Computed values

[GAM] monoclinic ZrYBa₂O₆ [C2/m], -2.4% (001) biaxial strain: density of states N(E) averaged over approximately E_F ± 0.2 eV = 1.021 states/eV per atom, ΔE vs. the undeformed cell = 11.78 meV/atom, average in-plane stress (tensile positive) = -4.545 GPa
[HSE12s] tetragonal ordered PtIn₀.₅Ga₀.₅ [P4/mmm]: density of states N(E) averaged over approximately E_F ± 0.2 eV = 0.308 states/eV per atom
[SOGGA11] hexagonal Nb₄C₂PS [P6̄m2]: density of states N(E) averaged over approximately E_F ± 0.2 eV = 0.422 states/eV per atom
[DFT (PBEsol)] tetragonal AuRh₅ [P4/mmm], using the Pt₅Au cell parameters: density of states N(E) averaged over approximately E_F ± 0.2 eV = 1.582 states/eV per atom
[r2SCAN+rVV10] cubic InRh₇ [Fm3̄m]: density of states N(E) averaged over approximately E_F ± 0.2 eV = 0.994 states/eV per atom
[HSE06 hybrid DFT] tetragonal NiPd₂Ta [P4/mmm], -3.6% (001) biaxial strain: density of states N(E) averaged over approximately E_F ± 0.2 eV = 0.544 states/eV per atom, DOS spin polarization near E_F = 74.21 %, maximum spin magnetic moment on a single atom = 0.426 Bohr magnetons, ΔE vs. the undeformed cell = 43.52 meV/atom, average in-plane stress (tensile positive) = -14.54 GPa
[DFT-LDA] YSi2 [P6/mmm], +2.4% uniaxial strain along [1-100]: density of states N(E) averaged over approximately E_F ± 0.2 eV = 0.533 states/eV per atom, mean magnitude of the group velocity on the Fermi surface = 7.001 10⁵ m/s, tension-positive uniaxial stress = -1.722 GPa
[r2SCAN meta-GGA] hexagonal TaNb₄CN₄ [P6̄m2]: density of states N(E) averaged over approximately E_F ± 0.2 eV = 0.285 states/eV per atom
[HSE06 hybrid DFT] rhombohedral SiB [R3m], using the AlB cell parameters: density of states N(E) averaged over approximately E_F ± 0.2 eV = 0.234 states/eV per atom, mean magnitude of the group velocity on the Fermi surface = 13.51 10⁵ m/s
[r2SCAN meta-GGA] trigonal Ni₂LaMgAs₂ [P3̄m1]: density of states N(E) averaged over approximately E_F ± 0.2 eV = 0.492 states/eV per atom
[DFT (PBEsol)] CaPt2BP [I4mm]: density of states N(E) averaged over approximately E_F ± 0.2 eV = 0.436 states/eV per atom, Drude plasma energy ħω_p averaged over directions = 3.182 eV, free-carrier plasma energy in the ab plane = 2.469 eV, ω_p ∥ c = 4.264 eV, orientation-averaged ρλ product = 21.05 10⁻¹⁶ Ω m², ρλ figure of merit for basal-plane transport = 32.57 10⁻¹⁶ Ω m²
[OFR2] hexagonal Pt₂B [P6₃/mmc], +2.25% (0001) biaxial strain: density of states N(E) averaged over approximately E_F ± 0.2 eV = 0.554 states/eV per atom, average in-plane stress (tensile positive) = 6.459 GPa
[DFT (PBEsol)] hexagonal Ga₂FeSi [P6₃/mmc], -2.4% (0001) biaxial strain: density of states N(E) averaged over approximately E_F ± 0.2 eV = 0.408 states/eV per atom, ΔE vs. the undeformed cell = 17.78 meV/atom, average in-plane stress (tensile positive) = -9.439 GPa
[DFT (PBEsol)] NiIn2 [Fm-3m], -1% biaxial strain in the (001) plane: density of states N(E) averaged over approximately E_F ± 0.2 eV = 0.434 states/eV per atom, mean magnitude of the group velocity on the Fermi surface = 9.818 10⁵ m/s, ΔE vs. the undeformed cell = 2.093 meV/atom, average in-plane stress (tensile positive) = -1.720 GPa
[rev-vdW-DF2] tetragonal GaAl₂BaSi [I4mm]: density of states N(E) averaged over approximately E_F ± 0.2 eV = 0.449 states/eV per atom
[LDA (VWN)] tetragonal Ni₂RuW [I4/mmm]: density of states N(E) averaged over approximately E_F ± 0.2 eV = 1.085 states/eV per atom, mean magnitude of the group velocity on the Fermi surface = 2.473 10⁵ m/s
[r2SCAN meta-GGA] tetragonal Ti₂CuAs₃ [P4̄m2]: density of states N(E) averaged over approximately E_F ± 0.2 eV = 0.499 states/eV per atom
[WC] rhombohedral CuSr [R3̄m]: density of states N(E) averaged over approximately E_F ± 0.2 eV = 0.566 states/eV per atom, mean magnitude of the group velocity on the Fermi surface = 4.910 10⁵ m/s
[mBEEF] orthorhombic Pt₅Mg [Cmmm], uniaxially strained by +0.75% along [100]: density of states N(E) averaged over approximately E_F ± 0.2 eV = 0.737 states/eV per atom
[r2SCAN meta-GGA] orthorhombic Pb₃Mo₂Sb [Fmm2]: density of states N(E) averaged over approximately E_F ± 0.2 eV = 0.553 states/eV per atom
[HSE06 hybrid DFT] Pt3Ni2Au [P4/mmm], at 10 GPa: density of states N(E) averaged over approximately E_F ± 0.2 eV = 0.356 states/eV per atom, DOS spin polarization near E_F = -28.13 %, maximum spin magnetic moment on a single atom = 1.282 Bohr magnetons
[DFT (PBEsol)] rhombohedral GaGePb [R3̄m]: density of states N(E) averaged over approximately E_F ± 0.2 eV = 0.331 states/eV per atom, single-crystal elastic constant C11 = 42.41 GPa, single-crystal elastic constant C12 = 49.50 GPa, single-crystal elastic constant C13 = 32.35 GPa, single-crystal elastic constant C33 = 84.46 GPa, single-crystal elastic constant C44 = 16.07 GPa
[HSE06 hybrid DFT] FeAl [Pm-3m]: density of states N(E) averaged over approximately E_F ± 0.2 eV = 0.300 states/eV per atom, DOS spin polarization near E_F = -46.22 %, maximum spin magnetic moment on a single atom = 2.767 Bohr magnetons [experimental value: ordered moment = 0 μB (for Fe)]
[MVS] ErMn2Si2 [I4/mmm]: density of states N(E) averaged over approximately E_F ± 0.2 eV = 1.395 states/eV per atom, DOS spin polarization near E_F = -53.09 %, maximum spin magnetic moment on a single atom = 3.323 Bohr magnetons [experimental value: ordered moment = 8.9 μB (for Er, 1.8 K, neutron powder diffraction)]
[WC] orthorhombic GaZn₂MgSr [Imm2]: density of states N(E) averaged over approximately E_F ± 0.2 eV = 0.533 states/eV per atom
[BEEF-vdW] trigonal Al₂Au₂CaSr [P3̄m1]: density of states N(E) averaged over approximately E_F ± 0.2 eV = 0.630 states/eV per atom
[optB88-vdW] Pd4Al3 [Immm]: density of states N(E) averaged over approximately E_F ± 0.2 eV = 0.393 states/eV per atom
[r2SCAN meta-GGA] tetragonal AgNb₂ [P4/nmm]: density of states N(E) averaged over approximately E_F ± 0.2 eV = 0.767 states/eV per atom, Drude plasma energy ħω_p averaged over directions = 4.574 eV, free-carrier plasma energy in the ab plane = 4.631 eV, ω_p ∥ c = 4.456 eV, orientation-averaged ρλ product = 11.59 10⁻¹⁶ Ω m², ρλ figure of merit for basal-plane transport = 10.85 10⁻¹⁶ Ω m²
[rMS-RPBEl] Ba3Sr [Fm-3m]: density of states N(E) averaged over approximately E_F ± 0.2 eV = 1.565 states/eV per atom, mean magnitude of the group velocity on the Fermi surface = 2.340 10⁵ m/s
[HSE06 hybrid DFT] tetragonal Co₂ZrCa [P4/mmm]: density of states N(E) averaged over approximately E_F ± 0.2 eV = 0.625 states/eV per atom, DOS spin polarization near E_F = -23.67 %, maximum spin magnetic moment on a single atom = 1.742 Bohr magnetons
[DFT-LDA] RuLiO3 [Pmmm], on the lattice of RuAgO3: density of states N(E) averaged over approximately E_F ± 0.2 eV = 0.733 states/eV per atom
[DFT-LDA] hexagonal TaTi₅ [P6̄2m]: density of states N(E) averaged over approximately E_F ± 0.2 eV = 1.483 states/eV per atom